First-principles data

With rev-vdW-DF2, we obtain for a freestanding sheet of Sn₂Ge₂SSe₃ (ε_biax = +0.5% in plane) (remark: doubtful) an electron affinity (EA) of 3.43 eV.

Calculations on Ga8Se7S in P3m1 with PBE+D3(BJ) yield a heat of formation of -0.57 eV atom⁻¹.

With PBE0@PBE, we obtain for a sheet of Al2TeSe (+2% biaxial strain in its plane) (remark: doubtful) an ionization energy of 6.25 eV.

With r2SCAN, we obtain for a freestanding sheet of BiInSeTe₂ (remark: doubtful) an electron affinity (EA) of 4.88 eV.

With PBE, we obtain for L12-ordered Fe₃Pt (under 6 GPa) (remark: without LO-TO splitting) a highest phonon wavenumber at q = 0 (without LO–TO splitting) of 288 cm⁻¹.

With PBE+D3(BJ), we obtain for tetragonal CdPb₃O₄ in No. 99 an average volume per atom of 19.0 Å^3/atom.

With revTPSS, we obtain for orthorhombic Hf₂ZrTi₂N₅ in No. 44 (biaxially strained by +1% in the (001) plane) a density of states N(E) averaged over approximately E_F ± 0.2 eV of 0.355 states/eV per atom.

With PBE+D3(BJ), we obtain for monoclinic BiSbTe₃ in No. 8 an E − E(Cm order, 41% unlike pairs) of 1.643 meV/atom.

Calculations on tetragonal Sn₃ZnO₄ in No. 99 with vdW-DF-cx yield an average volume per atom of 17.0 Å^3/atom.

Calculations on monoclinic CaPbHfTiO₆ in No. 6 (under 12 GPa) with r2SCAN (remark: doubtful: the cells may differ in a second way, such as a distortion that only some of them made, so their differences needn't come from the stated change) yield a calculated bandgap energy of 2.56 eV.

Calculations on ZrTaWSi6 in P2 with r²SCAN+rVV10 yield a calculated bandgap energy of 0.00 eV.

With r²SCAN+D3(BJ), we obtain for cuprite-type Au₂O a calculated minimum vertical band gap of 0.244 eV.

With SevenNet-0 (machine-learned potential), we obtain for orthorhombic LaZrNO₂ in No. 51 a lowest ω_opt(Γ) (< 0 if imaginary) of -226.9 cm⁻¹.

With B3LYP, we obtain for zinc-blende AlP in F-43m (+0.8% uniaxial strain along [110]) a calculated bandgap energy of 2.92 eV. Experimentally, unstrained AlP (F-43m) has a band gap of 2.5 eV.

Calculations on Y3ScCu4 in Im-3m (-0.5% biaxial strain in the (111) plane) with PBEsol yield a calculated bandgap energy of 0.00 eV.

With r2SCAN, we obtain for In4PAs3 in P-43m (+1.6% uniaxial strain along [111]) an a-axis lattice constant of 6.075 angstrom, a density of 5.296 g/cm3, a ⟨d_NN⟩ of 2.607 angstrom, a minimum first-shell distance around P of 2.584 angstrom, a largest P–ligand distance in the first coordination shell of 2.601 angstrom and a strain averaged over the two transverse directions of -0.348 %.

With LDA, we obtain for VAg3 in Pm-3m a magnetic moment of 0.84 μB per atom.

Calculations on MoSSe in P-3m1 with GFN1-xTB (tight binding) (remark: doubtful: it relaxed to a cell whose proportions differ from the given one's by over 8%) yield an average volume per atom of 19.1 Å^3/atom.

With PBE, we obtain for clinoenstatite (MgSiO₃) a calculated minimum vertical band gap of 4.688 eV. As measured, MgSiO3 (enstatite, Pbca) has a band gap of 8.8 eV (300 K, normal-incidence specular reflectance).

Calculations on RuNiAl4 in I4/mmm (-1.5% biaxial strain in the (001) plane) with PBE yield a density of states N(E) averaged over approximately E_F ± 0.2 eV of 0.443 states/eV per atom.

Calculations on hexagonal NbTe₂ in No. 194 with PBE+D3(BJ) yield an average volume per atom of 25.6 Å^3/atom. Measurements on NbTe2 (C2/m) find a volume of 26.20 Å³/atom (diffraction).

Calculations on Nb2SiN in P4/mmm with PBE yield a bulk modulus K of 193 GPa.

With MACE-MPA-0 (machine-learned potential), we obtain for cubic Pb₂HfRuO₆ in No. 225 (ε_[110] = +0.75%, uniaxial) a strain energy E_s of 0.358 meV/atom and a tension-positive uniaxial stress of 1.131 GPa.

With PBE, we obtain for ZrTiSiGe in Pm an average volume per atom of 17.2 Å^3/atom.

With PBE, we obtain for cubic Co₃S₄ in No. 227 (biaxially strained by +2% in the (001) plane) a density of states N(E) averaged over approximately E_F ± 0.4 eV of 0.685 states/eV per atom, a strain energy E_s of 6.308 meV/atom and a mean in-plane stress (negative in compression) of 3.503 GPa.

With PET-OMat-S (machine-learned potential), we obtain for tetragonal Sr₂TiMnO₆ in No. 123 (ε_[110] = -1.2%, uniaxial) (remark: not the ground state) a strain energy E_s of 1.323 meV/atom and a tension-positive uniaxial stress of -3.010 GPa.

Calculations on monoclinic Pt₈GeSi₇ in No. 8 (ε_biax = +1% in the (010) plane, all other strains zero) with PBE yield a density of states N(E) averaged over approximately E_F ± 0.4 eV of 0.270 states/eV per atom, a strain energy E_s of 3.457 meV/atom and a mean in-plane stress (negative in compression) of 3.570 GPa.

With LDA, we obtain for hexagonal Hg₃Ga in No. 194 a heat of formation of -0.10 eV atom⁻¹.

Calculations on beta-Si₃N₄ (biaxially strained by -0.8% in the (112̄0) plane) with PBEsol yield a strain energy E_s of 1.962 meV/atom and a mean in-plane stress (negative in compression) of -3.833 GPa.

With MACE-MPA-0 (machine-learned potential), we obtain for orthorhombic Sn₂GeSi in No. 25 a Hill shear modulus of 16.21 GPa and a polycrystalline Young's modulus (Hill) of 44.00 GPa.

With GFN1-xTB (tight binding), we obtain for 2H-SiC in P63mc (+0.75% shear strain between [1-100] and [0001]) a calculated bandgap energy of 2.68 eV. When unstrained SiC (2H, P63mc) is measured, the band gap is 3.2 eV.

Calculations on a freestanding sheet of Al₂SeS (ε_biax = -2% in plane) with PBE (remark: doubtful) yield a m_h* (harmonic average over directions) of 0.325 mₑ.